rSCAN gives InGa3O6 in R3 a calculated E_gap of 2.8 eV. In the lab, (In0.25Ga0.75)2O3 (alloy) shows a band gap of 4.55 eV (film).
HSE06@PBE predicts that Cd2ZnS3 in Imm2 (at a pressure of 1.5 GPa) has a calculated E_gap of 2.2 eV.
rev-vdW-DF2 gives Y2Sc2InN5 in I4/mmm (under biaxial strain of +1% in the (001) plane) a calculated E_gap of 0.3 eV.
PBE0 predicts that KLaTi2O6 in Cm has a calculated E_gap of 4.3 eV.
HSE06@PBE gives B-Ta2O5 in C2/c (+1.5% biaxial strain in the (010) plane) a calculated E_gap of 4.8 eV. Experimentally, unstrained Ta2O5 (phase not stated) has a band gap of 4.2 eV (300 K).
LDA predicts that ZrSi2 in Fm-3m has a calculated E_gap of 0.0 eV. When ZrSi2 (Cmcm) is measured, the band gap is 0 eV (metallic, no gap).
WC gives SnO2 in P42/mnm (on the lattice of PbO2) a calculated E_gap of 0.0 eV. Experiment gives unstrained SnO2 (rutile, P42/mnm) a band gap of 3.5 eV.
PBEsol predicts that AuBiS2 in P-6m2 has a calculated E_gap of 0.7 eV.
GW (G0W0 from PBE) gives Ba2ZrPbO6 in Fm-3m (at the lattice parameters of Ba2ZrTiO6) a calculated E_gap of 4.2 eV.
r²SCAN+rVV10 predicts that Al5InGa2Sb2As6 in Pm (under uniaxial strain of +2% in the [010] direction) has a calculated E_gap of 1.1 eV.
LDA predicts that MoWGe2 in P21 has a calculated E_gap of 0.0 eV.
HSE06@PBE predicts that AlInGa6P2As6 in Cm (shear strain of +1.5% between the [100] and [010] directions) has a calculated E_gap of 1.4 eV.
RPBE predicts that InGa3Al2N6 in Cm (under uniaxial strain of -1% in the [010] direction) has a calculated E_gap of 1.9 eV.
LDA gives CdZnSSe in P3m1 a calculated E_gap of 0.5 eV. Measurements on Cd0.5Zn0.5S0.5Se0.5 (wurtzite, P63mc) find a band gap of 2.43 eV (film, 300 K, optical transmission).
LDA gives Na5LiSe6 in Amm2 (at the lattice parameters of Na5LiS6) a calculated E_gap of 0.0 eV.
B3LYP gives Al4P3As in Amm2 a calculated E_gap of 2.8 eV.
PBE predicts that SiGeN2O in P21 (under biaxial strain of +1% in the (100) plane) has a calculated E_gap of 3.7 eV.
WC gives PtNiCu2 in C2/m a calculated E_gap of 0.0 eV.
GW (G0W0 from PBE) gives B20 FeSi a calculated E_gap of 0.3 eV. When it is measured, the band gap is 0.06 eV (electrical transport).
B3LYP gives rutile (TiO2) a calculated E_gap of 3.6 eV. In experiments on TiO2 (P42/mnm), the band gap is 3.03 eV (rutile).
LAK predicts that In3GaN4 in Pm has a calculated E_gap of 0.5 eV.
PBE+D3(BJ) predicts that a two-dimensional structure of BiSbTe3 has a calculated E_gap of 0.8 eV.
HSE06 predicts that AlScTa2O8 in P2 (under uniaxial strain of +3% in the [001] direction) has a calculated E_gap of 5.0 eV.
PBEsol predicts that Zr3CN2 in P-3m1 (+2% (0001) biaxial strain, out-of-plane dimension fixed) has a calculated E_gap of 0.0 eV.
PBE predicts that MgLaTl in P-62m has a calculated E_gap of 0.0 eV.
PBEsol predicts that MgZnSe2 in P3m1 (under biaxial strain of -0.8% in the (0001) plane) has a calculated E_gap of 1.6 eV.
HSE06 predicts that a two-dimensional structure of MoO3 (ε_biax = +1.6% in plane) has a calculated E_gap of 3.4 eV.
r²SCAN gives CoNi3Si4 in Pm (at the lattice parameters of CoNi3Ge4) a calculated E_gap of 0.0 eV.
LAK predicts that Bi2TiFeO6 in Amm2 (under biaxial strain of -4.5% in the (001) plane) has a calculated E_gap of 0.3 eV.
HSE06@PBE gives BaB2ZrO6 in R-3 (under biaxial strain of -2% in the (0001) plane) a calculated E_gap of 6.8 eV.
revPBE+D3 gives Ba2InSbSe5 in Cmc21 (+2.25% uniaxial strain along [001]) a calculated E_gap of 0.9 eV. Experiment gives unstrained Ba2InSbSe5 (Cmc21) a band gap of 1.92 eV (powder).
PBEsol gives HfCo in Pm-3m (at the lattice parameters of TiCo) a calculated E_gap of 0.0 eV.